Simulation summary

According to M11, the sodium selenide Na2Se [Pn-3m, No. 224] (lattice parameters set to Ag2Se values) has a calculated smallest direct gap of 6.860 eV.
According to DFT (r2SCAN), Cd8Mg2SeSTe8 [P1, No. 1] (under 1.5 GPa) has a calculated smallest direct gap of 1.419 eV.
According to DFT (LDA), the scandium indium lead iodide ScInPbI6 [P312, No. 149] has a calculated smallest direct gap of 1.844 eV.
According to hybrid DFT (HSE06), Al7P2As3Sb2 [Cm] has a calculated smallest direct gap of 1.305 eV.
At the DSH level, K6OSe2 [P-3m1, No. 164] (shear strain of +1.5% between the [1-100] and [0001] directions) shows a calculated smallest direct gap of 3.848 eV and a median energy of the optical transitions of 8.035 eV.
According to hybrid DFT (HSE06), Cd7ZnSeTe7 [R3m, No. 160] has a calculated smallest direct gap of 1.244 eV.
According to hybrid DFT (HSE06), the sodium lanthanum indium iodide NaLaIn2I6 [R3, No. 146] (-3% [0001] uniaxial strain) has a calculated smallest direct gap of 3.599 eV, a hole mass (harmonic mean over directions) of 1.347 m_e, an energy relative to the unstrained cell of 1.091 meV/atom and a uniaxial stress, positive in tension of -0.230 GPa.
According to HSE06+D3(BJ), C18H4Cl4As4S4 [P-1, No. 2] (under 1 GPa) has a calculated smallest direct gap of 1.616 eV.
At the vdW-DF-cx level, Pb5GeO8 [P-1, No. 2] (+1% equibiaxial strain in (001)) shows a calculated smallest direct gap of 2.241 eV.
According to GW (G0W0 from HSE06), the calcium gallium oxide Ca2Ga2O5 [Ima2, No. 46] (-2% equibiaxial strain in (001)) has a calculated smallest direct gap of 5.183 eV.
At the HISS level, CH3F2NOS [P-1, No. 2] (+1% equibiaxial strain in (100)) shows a calculated smallest direct gap of 7.967 eV.
According to PBEsol0, C16H11IO [P1, No. 1] has a calculated smallest direct gap of 3.689 eV.
At the PBEsol+D3(BJ) level, Rb3SbF6 [R3, No. 146] (+2% equibiaxial strain in (0001)) shows a calculated smallest direct gap of 4.491 eV.
At the GW (G0W0 from PBE) level, Pb4Ga4GeS12 [P-42_1c, No. 114] (+1.2% equibiaxial strain in (001)) shows a calculated smallest direct gap of 3.121 eV. Measurements on unstrained Pb4Ga4GeS12 (P-421c) find a band gap of 2.35 eV (optical spectrum).
According to DFT-PBEsol, ZrO2 [P42/nmc] has a calculated smallest direct gap of 4.132 eV. Experiment gives ZrO2 (tetragonal, P42/nmc) a smallest direct gap of 5.87 eV (film, nanostructure, 5 nm layers in Al2O3 nanolaminate, Al2O3 absorption subtracted, optical transmission and reflection).
According to DD-r²SCANH, the lithium beryllium tin selenide Li2BeSnSe4 [I-4, No. 82] has a calculated smallest direct gap of 3.290 eV.